{"compound": "sodium copper iron oxide (Na3CuFe2O6)", "space_group": "P-3m1", "method": "r2SCAN+U", "remark": "the magnetic order is undecided", "net magnetic moment [μB/atom]": 0.0}
{"compound": "double perovskite Sr2NiTeO6", "space_group": "C2/m", "method": "r²SCAN", "net magnetic moment [μB/atom]": 0.0}
{"compound": "barium manganese nitride (BaMnN2)", "space_group": "Cmce", "method": "r²SCAN", "volume [Å³/atom]": 16}
{"compound": "K4SeS2", "space_group": "R-3m", "system": "gap: G0W0, wavelength: 589, thickness: 500", "method": "an independent-particle absorption spectrum (r2SCAN+rVV10, shifted to G0W0's gap)", "computed height of the onset of absorption above the band gap [eV]": 0.54, "refractive index at 589 nm": 2.01, "birefringence at 589 nm": 0.695}
{"compound": "lead iron osmium oxide (Pb2FeOsO6)", "space_group": "I4mm", "method": "GGA-PBE", "largest atomic moment [μB]": 3.36, "magnetisation [T]": 0.17, "lead of parallel spins over the best other order [meV per magnetic atom]": 18}
{"compound": "silver manganese chloride (AgMnCl3)", "space_group": "R-3", "method": "r2SCAN+U", "formation energy [eV/atom]": -1.2}
{"compound": "uranium iron phosphide (UFe2P2)", "space_group": "I4/mmm", "method": "r²SCAN", "largest atomic moment [μB]": 2.14, "magnetisation [T]": 0.18, "size of the spin polarisation at Fermi level [%]": 46}
{"compound": "LiBO2", "space_group": "R-3m", "method": "PBE0", "formation energy [eV/atom]": -1.7, "observed": "LiBO2 (monoclinic, P21/c): formation enthalpy -1019.2 kJ/mol (298 K)"}
{"compound": "sodium copper selenide (Na12Cu3Se8)", "space_group": "I-4m2", "method": "r2SCAN+rVV10", "formation energy [eV/atom]": -0.9}
{"compound": "MgVF6", "space_group": "P-1", "method": "r2SCAN+U fit to orders", "magnon bandwidth by the fit to orders [meV]": 2, "Curie-Weiss temperature by the fit to orders [K]": 3, "spin-wave stiffness by the fit to orders [meV Å²]": 6}
{"compound": "rhombohedral YOCl", "method": "r2SCAN+rVV10", "density [g/cm³]": 4.05, "energy above competing phases [meV/atom]": -107, "cohesive energy [eV/atom]": 6.34}
{"compound": "calcium magnesium oxide (CaMg8O9)", "space_group": "Immm", "method": "r²SCAN", "volume [Å³/atom]": 10}
{"compound": "K35F39", "space_group": "P2/m", "method": "r²SCAN", "computed band gap [eV]": 1.9}
{"compound": "Y4Rh7Ge6", "space_group": "Im-3m", "method": "r²SCAN", "volume [Å³/atom]": 17}
{"compound": "calcium iron oxide (CaFe3O6)", "space_group": "R3", "method": "r2SCAN+U", "volume [Å³/atom]": 11}
{"compound": "sodium indium sulfide (NaInS2)", "space_group": "R-3m", "method": "HSE", "computed band gap [eV]": 2.8, "observed": "band gap 2.3 eV"}
{"compound": "AgAlSi2S6", "space_group": "I-42d", "method": "GGA-PBE", "computed band gap [eV]": 3.0}
{"compound": "ilmenite LiNbO3", "method": "r²SCAN", "density [g/cm³]": 4.41, "energy above competing phases [meV/atom]": 31, "cohesive energy [eV/atom]": 6.07, "observed": "LiNbO3 (trigonal, R3c): density 4.64 g/cm³ (X-ray density)"}
{"compound": "rubidium europium bromide (RbEuBr3)", "space_group": "Pnma", "method": "r2SCAN+rVV10", "density [g/cm³]": 4.31, "energy above competing phases [meV/atom]": 30, "cohesive energy [eV/atom]": 3.72}
{"compound": "Au-Ga compound AuGa", "space_group": "Pnma", "method": "r²SCAN", "net magnetic moment [μB/atom]": 0.0}
{"compound": "rubidium copper cadmium sulfide (RbCuCdS2)", "space_group": "I-4m2", "method": "r²SCAN", "volume [Å³/atom]": 23}
{"compound": "thallium molybdenum fluoride (TlMoF8)", "space_group": "I-4m2", "method": "r2SCAN+U", "remark": "the magnetic order is undecided", "net magnetic moment [μB/atom]": 0.1}
{"compound": "cesium selenide (Cs2Se)", "space_group": "P63/mmc", "method": "HSE", "computed band gap [eV]": 2.9}
{"compound": "alpha-ThSi2-type LaSi2", "method": "anisotropic Eliashberg theory in PBEsol", "superconducting temperature by anisotropic Eliashberg theory [K]": 2.2, "observed": "superconducting temperature 2.3 K (from the heat capacity)"}